Q: What does evGW0@r2SCAN give for B-Ta2O5 (space group C2/c) (+1.5% biaxial strain in the (001) plane, other dimensions held)?
A: The computed smallest direct gap is 4.937 eV.
Experiment gives unstrained Ta2O5 (Amm2) a band gap of 4.0 eV (powder, diffuse reflectance).

Q: What does r2SCAN+D3(BJ) give for C22H15I2O6P (space group P1, triclinic)?
A: The volume is 11.8 Å³ per atom.

Q: What does PBEsol give for Mg4SSeTe2 (space group P-4m2)?
A: The volume is 28.5 Å³ per atom.

Q: What does PET-MAD-S 1.6 (machine-learned potential) give for GeNbF6 (space group Fm-3m, cubic)?
A: The lowest optical phonon at the zone centre (negative if imaginary) is -38.30 cm⁻¹.

Q: What does r2SCAN give for FePdS2 (space group P-6m2, hexagonal) (pressurized to 4 GPa) (remark: doubtful)?
A: The volume is 15.3 Å³ per atom.

Q: What does r2SCAN give for silicon(IV) oxide (space group P6322, hexagonal)?
A: The computed smallest direct gap is 6.242 eV.
In experiments on SiO2 (P42/mnm), the optical gap is 8.75 eV (single crystal, 290 K, optical absorption threshold).

Q: What does HSEsol give for Sc2PdSb3 (space group P-4m2, tetragonal) (biaxial ε∥ = +0.75%, (001) plane)?
A: The density of states within about 0.2 eV of the Fermi level is 0.439 states/eV per atom.

Task: estimate the PBEsol result for Cd4MnSe4Te (space group I-4, tetragonal).
Answer: elastic constant C44 20.68 GPa, largest spin moment on one atom 4.220 μB, Poisson's ratio (Hill average) 0.368, longitudinal speed of sound in a polycrystal 3.534 km/s, transverse speed of sound in a polycrystal 1.617 km/s and elastic Debye temperature 178.1 K

Task: estimate the HISS result for MnCo2Ir2ZnGa2 (space group P4mm, tetragonal).
Answer: density of states within about 0.2 eV of the Fermi level 0.203 states/eV per atom, spin polarisation near the Fermi level -16.79 % and largest spin moment on one atom 4.266 μB

Q: What does rev-vdW-DF2 give for tungsten sulfide tetrabromide (space group P-1, triclinic)?
A: The mean electron mass is 2.73 electron masses.

Q: What does r2SCAN give for Sr2Fe2O5 (space group Pbcm) (+0.8% uniaxial strain along [010])?
A: The longest distance from O to its first shell of neighbours is 1.966 Å and the mean transverse strain is -0.223 %.

Q: What does PBEsol give for La2NiPtO6 (space group C2/m, monoclinic) (120-degree spiral spin configuration)?
A: The net moment is 0.00 μB per atom.

Task: estimate the PBEsol result for Sr2SnTe3 (space group P-3m1) (remark: without LO-TO splitting).
Answer: top optical phonon 152 cm⁻¹

Task: estimate the r2SCAN result for Sc2AlCo3 (space group R-3m, rhombohedral).
Answer: elastic constant C33 221.3 GPa, elastic constant C44 41.19 GPa, Poisson's ratio (Hill average) 0.334, longitudinal speed of sound in a polycrystal 6.173 km/s, transverse speed of sound in a polycrystal 3.084 km/s and elastic Debye temperature 427.8 K

Task: estimate the TM result for LuGaAl2O6 (space group P4/mmm, tetragonal).
Answer: density of states within about 0.2 eV of the Fermi level 0.313 states/eV per atom

Q: What does PET-OMAD-S (machine-learned potential) give for γ′-TaCo3 (+3% uniaxial deformation along [111])?
A: The energy relative to the unstrained cell is 14.33 meV/atom and the uniaxial stress, positive in tension is 12.46 GPa.

Task: estimate the BEEF-vdW result for K2BaPtO4 (space group I-4m2, tetragonal).
Answer: density of states within about 0.2 eV of the Fermi level 1.511 states/eV per atom

Task: estimate the HSE06 result for K2PdS2 (space group Pbam) (remark: doubtful: it includes the strain energy of another functional's geometry).
Answer: energy of formation -1.02 eV per atom

Q: What does SevenNet-0 (machine-learned potential) give for ScCoNiGe2 (space group I-4m2, tetragonal)?
A: The elastic constant C44 is 27.36 GPa, the Poisson's ratio (Hill average) is 0.407, the longitudinal speed of sound in a polycrystal is 4.969 km/s, the transverse speed of sound in a polycrystal is 1.967 km/s and the elastic Debye temperature is 269.1 K.

Q: What does LDA give for a sheet of CdPb5O6?
A: The ionization potential is 4.52 eV.

Task: estimate the r2SCAN+rVV10 result for Ca3HgO (space group Pm-3m, cubic).
Answer: density of states within about 0.2 eV of the Fermi level 0.533 states/eV per atom

Q: What does HSE06+D3(BJ) give for HfTiSe2Te2 (space group P3m1, trigonal) (remark: doubtful: the average over energy may be far from the value at the Fermi level itself, and can even change the other way)?
A: The density of states within about 0.4 eV of the Fermi level is 0.238 states/eV per atom.

Task: estimate the PBEsol result for MgMnW2O8 (space group P2) (spins parallel).
Answer: net moment 0.42 μB per atom

Task: estimate the HSE06 result for Zn3Al2S5Se (space group R3, rhombohedral).
Answer: energy of formation -1.03 eV per atom

Q: What does GW (G₀W₀@LDA) give for zirconium orthogermanate (space group Cmmm, orthorhombic)?
A: The computed smallest direct gap is 3.186 eV.

Q: What does r2SCAN give for Ba2PdGa3 (space group Fmmm, orthorhombic)?
A: The volume is 28.1 Å³ per atom.

Q: What does WC give for copper(II) cyanamide (space group R-3m, rhombohedral)?
A: The density of states within about 0.2 eV of the Fermi level is 0.467 states/eV per atom and the mean Fermi velocity is 4.082 10⁵ m/s.

Q: What does r2SCAN+D3(BJ) give for C14H24Si2 (space group C2/m, monoclinic) (remark: doubtful: two programs disagree under rVV10)?
A: The volume is 9.5 Å³ per atom.
Measurements on it find a volume of 10.27 Å³/atom (173 K, diffraction).

Task: estimate the r2SCAN result for Mo2InGaO8 (space group Imm2, orthorhombic).
Answer: lattice constant a 6.570 Å, lattice constant b 6.630 Å, lattice constant c 6.255 Å, density 6.150 g/cm³, mean distance to the nearest neighbour 1.961 Å and shortest distance from Mo to its first shell of neighbours 1.878 Å

Q: What does SCAN give for Mo4SiC2P (space group P-6m2, hexagonal) (remark: doubtful: it includes the strain energy of another functional's geometry)?
A: The energy of formation is -0.10 eV per atom.

Q: What does HSE06 give for Sr2SH2 (space group P-3m1) (+4.5% shear strain between [1-100] and [0001])?
A: The mean distance to the nearest neighbour is 2.601 Å, the shortest distance from S to its first shell of neighbours is 2.948 Å and the longest distance from S to its first shell of neighbours is 3.015 Å.

Task: estimate the PBEsol+DMFT result for Ru2HfVN4 (space group R3m).
Answer: largest lasting moment of a d shell in the paramagnet 0.797 μB, largest instantaneous moment of a d shell 1.739 μB and mass enhancement of the quasiparticles 1.796